With SCAN, we obtain for Cd₃ZnRhSc in R3m, no. 160 (remark: doubtful: it includes the strain energy of another functional's geometry) an E_f of -0.23 eV/atom. With GW (G₀W₀@r²SCAN), we obtain for kesterite-type SnZnCu₂Se₄ (at 6 GPa) a calculated lowest direct band-gap energy E_dir of 0.501 eV. Experimentally, SnZnCu2Se4 (tetragonal, I-4) at ambient pressure has a band gap of 1.0 eV. Calculations on MgCa₂Te₃ in P3̄m1, no. 164 with GLLB-SC yield a directionally averaged hole effective mass (harmonic mean) of 0.425 mₑ. With PBEsol, we obtain for B3 BeTe (uniaxially strained by -1% along [001]) a lattice thermal conductivity at room temperature, averaged over x, y and z of 86.48 W m⁻¹ K⁻¹, a basal-plane (⊥ c) lattice thermal conductivity at room temperature of 87.15 W m⁻¹ K⁻¹, a c-axis component of the lattice thermal conductivity tensor at room temperature of 85.16 W m⁻¹ K⁻¹ and an isotropic average of the lattice thermal conductivity tensor at room temperature in the absence of isotopic disorder of 177.1 W m⁻¹ K⁻¹. Calculations on PdGe in P4/nmm, no. 129 with BLYP yield a near-Fermi-level density of states (DOS, window half-width ≈ 0.2 eV) of 0.255 states/eV per atom and an avg. Fermi velocity v_F of 7.590 10⁵ m/s. Calculations on CaKRbH₄ in I4mm, no. 107 with r²SCAN+D3(BJ) yield a lowest zone-centre optic mode frequency (negative when imaginary) of 70.26 1/cm, a mean high-frequency relative permittivity of 2.780, a polarization-averaged long-wavelength refractive index of 1.667 and an optical anisotropy Δn (n_e − n_o) of -0.012. Calculations on YZn₃ in Pm3̄m, no. 221 with WC yield a near-Fermi-level density of states (DOS, window half-width ≈ 0.2 eV) of 0.794 states/eV per atom and an avg. Fermi velocity v_F of 4.969 10⁵ m/s. Calculations on VNbC in P4/nmm, no. 129 with WC yield a near-Fermi-level density of states (DOS, window half-width ≈ 0.2 eV) of 0.432 states/eV per atom. With r²SCAN+rVV10, we obtain for ScNiC2 in P4/nmm an atomic volume of 10.1 Å^3/atom. Calculations on In2GaAlP3Sb in Cm (+1% biaxial strain in the (001) plane) with r2SCAN yield an energy relative to the unstrained structure of 1.567 meV/atom and an avg. in-plane stress (+ = tension) of 0.991 GPa. Calculations on Sb₂Te₃ in Fdd2, no. 43 with r²SCAN0 (remark: doubtful) yield a calculated VBM–CBM gap of 1.06 eV. Experimentally, Sb2Te3 (layered quintuple-layer structure, R-3m) has a band gap of 0.2 eV (scanning tunneling spectroscopy). Calculations on ordered In₀.₆Al₀.₄As₀.₂Sb₀.₈ in R3m, no. 160 (at 2 GPa) with optPBE-vdW yield an atomic volume of 31.5 Å^3/atom. Calculations on 2H-TaS₂ with r²SCAN+D3(BJ) (remark: without LO-TO splitting) yield a top zone-centre optical mode of 407 1/cm. In the lab, it shows a highest zone-centre phonon of 404 cm⁻¹ (2H, single crystal, 300 K, Raman spectroscopy). Calculations on AgBaI₃ in C2/m, no. 12 with r2SCAN yield a lattice parameter a of 15.18 Å, a b of 10.78 Å, a unit-cell parameter c of 5.094 Å, a density ρ of 4.988 g/cm^3, an average nearest-neighbour interatomic distance of 2.970 Å and a lattice angle β of the conventional cell of 90.10 deg. With PBEsol+SOC, we obtain for Zn₃Au₂La in P6/mmm, no. 191 (in the unit cell of LaRh₂Zn₃) a near-Fermi-level density of states (DOS, window half-width ≈ 0.2 eV) of 0.553 states/eV per atom. Calculations on Al₂BeSe₄ in I4̄, no. 82 with r2SCAN yield a density ρ of 4.010 g/cm^3, an average nearest-neighbour interatomic distance of 2.307 Å, a lattice parameter a of 5.381 Å, a unit-cell parameter c of 10.84 Å and an average nearest-neighbor distance around Se (CN = 3) of 2.357 Å.